Formula & Symmetry & System & Functional & Remark & Result & experiment \\
\hline
MgZn4Be3Te8 & P-4 & - & MPB, on r²SCAN with the gap of HSE06 & - & minimum center-to-center spacing of two waveguides at a wavelength of 633 nm 616 nm & - \\
AlSiCN & Pmn2$_1$ & - & hybrid DFT (HSE06) & - & magnetic moment 0.0 μB/atom & - \\
Dy$_2$MgTiO$_6$ & Pm & - & DFT (r2SCAN) & - & crystal density 6.40 g/cc; decomposition energy (negative if stable) 89 meV/atom & - \\
Cs$_8$Po & I4/m & wavelength: 555, thickness: 200 & r²SCAN, from the optical spectrum & - & free-carrier plasma frequency ω$_p$ 1.64 eV & - \\
Bi$_3$ScS$_6$ & R$\bar{3}$ & - & Boltzmann equation in r²SCAN+rVV10 & - & relative coherence contribution to the lattice thermal conductivity at 300 K (BTE, r2SCAN) 24.22 %; anisotropy factor κ$_{lat}$(max)/κ$_{lat}$(min) at T = 300 K from the BTE with the r2SCAN meta-GGA 1.14; lattice contribution to the thermal conductivity along the least conducting axis at 300 K, calculated by solving the BTE with the r²SCAN functional 1.25 W m⁻¹ K⁻¹; r2SCAN BTE mode-averaged phonon linewidth normalized by frequency at 300 K 5.35 %; BTE-calculated mean phonon thermal conductivity κ$_{ph}$ at 300 K using the r²SCAN functional 1.36 W m⁻¹ K⁻¹ & - \\
Sc2Ni6Ga & C2/m & - & DFT (r2SCAN) & - & incompressibility 155 GPa & - \\
CsAlS$_2$ & C2/c & - & DFT (r2SCAN) & - & electronic part of the relative permittivity at the r²SCAN level 3.70 & - \\
Gd$_8$Sc$_8$W$_7$TeO$_{48}$ & P1 & - & DFT (r2SCAN) & the magnetic order is undecided & largest atomic magnetic moment 6.88 μ_B; FM stabilisation energy against the most favourable competing order -1 meV per magnetic atom & - \\
strontiofluorite (SrF$_2$) & - & - & r²SCAN0 & - & V/N 16 Å3/atom & volume 16.26 Å³/atom (diffraction) \\
Th3Sb4 & I-43d & temperature: 600, bands: hse06, carriers: electrons, doping: 19 & perturbation theory (r²SCAN) & - & ion-clamped dielectric constant passed to AMSET 26.1 & - \\
AgAlO$_2$ & P6$_3$/mmc & - & DFT (r2SCAN) & - & magnetic moment 0.0 μB/atom & - \\
MgSb$_2$Te$_4$ & R$\bar{3}$m & temperature: 600, bands: hse06, carriers: holes, doping: 19 & phonons at Γ and the response to a field (r²SCAN+rVV10) & - & static dielectric constant used in AMSET 72.3; effective polar optical phonon energy 19 meV & - \\
LiAl6Si & R-3m & - & hybrid DFT (HSE06) & - & computed bandgap 0.0 eV & - \\
Ni$_2$RhIr$_2$ & Immm & - & DFT (r2SCAN) & - & computed bandgap 0.0 eV & - \\
LiMgTiWO$_6$ & R3 & - & r²SCAN+rVV10 & - & formation energy per atom -2.8 eV per atom & - \\
Zr$_4$C$_2$SF$_2$ & R3m & - & DFT (r2SCAN) & - & crystal density 5.89 g/cc; decomposition energy (negative if stable) 5 meV/atom; total density of states (TDOS) at E$_F$ 0.21 per eV per atom & - \\
CoBe$_8$Ga & R$\bar{3}$m & - & DFT (r2SCAN) & - & incompressibility 141 GPa & - \\
(0 0 1)-oriented HfTi$_2$Nb$_3$ surface & C2/m & - & DFT-PBEsol & - & specific surface energy 1.6 J/m2 & - \\
TiRe$_4$N$_3$ & P6$_3$/mmc & - & DFT (r2SCAN) & - & formation energy per atom -0.5 eV per atom & - \\
MgTe$_2$ & Pnnm & temperature: 300 & Boltzmann equation in r²SCAN & - & r²SCAN-calculated mean κ$_{ph}$ at 300 K 3.47 W m⁻¹ K⁻¹; lattice contribution to the thermal conductivity along the least conducting axis at 300 K, calculated by solving the BTE with the r²SCAN functional 2.58 W m⁻¹ K⁻¹; anisotropy factor κ$_{lat}$(max)/κ$_{lat}$(min) at T = 300 K from the BTE with the r2SCAN meta-GGA 1.92; r2SCAN BTE mode-averaged phonon linewidth normalized by frequency at 300 K 2.40 %; relative coherence contribution to the lattice thermal conductivity at 300 K (BTE, r2SCAN) 2.25 % & - \\
Li4Ca3O5 & R-3m & - & DFT (r2SCAN) & - & V/N 11 Å3/atom & - \\
DyZrNS2 & No. 12 & - & DFT (r2SCAN) & - & V/N 20 Å3/atom & - \\
BaCuO$_2$(O$_2$) & P$\bar{1}$ & ($\bar{1}$ 1 1) face & r²SCAN+U & - & specific surface energy 0.4 J/m2 & - \\
PaNbO$_5$ & Pnma & - & hybrid DFT (HSE06) & - & computed minimum direct band gap 3.94 eV & - \\